First-principles data

Within r2SCAN, B4NaTa in P6/mmm is found to have a computed band gap of 0.00 eV. Within r2SCANh, NaS2Tl in R-3m is found to have a net magnetic moment of 0.00 μB per atom. CrMn2O6Sb in R3 (temperature: 300) was studied in Boltzmann equation in the hybrid HSE06 (remark: without scattering by spins), where its mean lattice thermal conductivity at 300 K by the Boltzmann equation in HSE06 equals 8.85 W/(m K), its lattice thermal conductivity in HSE06 at 300 K in the worst direction equals 6.42 W/(m K) and its ratio of the best direction's lattice thermal conductivity to the worst's at 300 K by the Boltzmann equation in HSE06 equals 1.57. AlCd2CuSe4 in I-4 was studied in r2SCAN, where its volume equals 24.9 Å³ per atom. Sc4Pd2In5 in Pbam was studied in r2SCAN, where its shear modulus equals 33 GPa and its Young's modulus equals 86 GPa. tetragonal As2BaNi2 in I4/mmm was studied in r2SCAN+rVV10, from the optical spectrum, where its plasma energy of the free electrons equals 4.58 eV. As measured, As2BaNi2 (I4/mmm) has a plasma energy of 4.67 eV (single crystal, in the basal plane, 300 K, reflectance). Within HSE06, AsBeNa in P63/mmc is found to have a computed band gap of 1.99 eV. Within r2SCAN, Hf3Sn in P63/mmc is found to have a density of 12.65 g/cm³, an energy above competing phases of 36 meV/atom, a cohesive energy of 5.84 eV/atom and a states at Fermi level of 0.68 per eV per atom. Within r2SCAN+U+rVV10, quasi-harmonic to first order, CuMn3Br8 in C2/m is found to have a mean linear thermal expansion at 300 K by r2SCAN+U of 22.5 10⁻⁶/K, a mean Grüneisen parameter at 300 K by r2SCAN+U of 0.84 and a thermal pressure coefficient at 300 K by r2SCAN+U of 1.28 MPa/K. Within r2SCAN, Zr4BN2 in Cmcm is found to have a coherence length without defects in r2SCAN of 2359 nm, a London penetration depth without defects in r2SCAN of 80 nm, a product of λ and the phonons' mean square energy in r2SCAN of 482 meV², a logarithmic mean energy of the phonons that couple in r2SCAN of 27.7 meV and a depairing current density without defects of 0.67 MA/cm². Within r2SCAN with independent particles and HSE06's gap, where absorption reaches 1 per μm, Al2B2BaO7 in R32 (gap: HSE06, wavelength: 420, thickness: 500) (remark: 0.41 eV above the gap) is found to have a photon energy at which absorption reaches 1 per μm of 6.79 eV. Within r2SCAN, Fe2Ge3Tm3 in Cmcm is found to have a density of 9.23 g/cm³, an energy above competing phases of 50 meV/atom and a states at Fermi level of 0.46 per eV per atom. Within r2SCAN+U, CdCoMg30O32 in P4/mmm (remark: the magnetic order is undecided) is found to have a net magnetic moment of 0.05 μB per atom. Within PBEsol, Ca5O6Sc in C2/m is found to have a phonon-limited resistivity at 300 K along the best direction of 21.65 μΩ cm, a ratio of the highest to the lowest resistivity by direction of 1.27, a phonon-limited resistivity at 77 K by Ziman's formula of 0.95 μΩ cm, a rise of the phonon-limited resistivity with temperature at 300 K of 0.462 % per K, a Drude lifetime of the electrons at 300 K of 19.3 fs and a plasma energy in PBEsol of 3.20 eV. Within r2SCAN, a (210) slab of NaPbPr in Pnma is found to have a surface energy of 0.63 J/m². Ba3CdO4 in R-3c was studied in r2SCAN, where its shear modulus equals 30 GPa and its Young's modulus equals 79 GPa.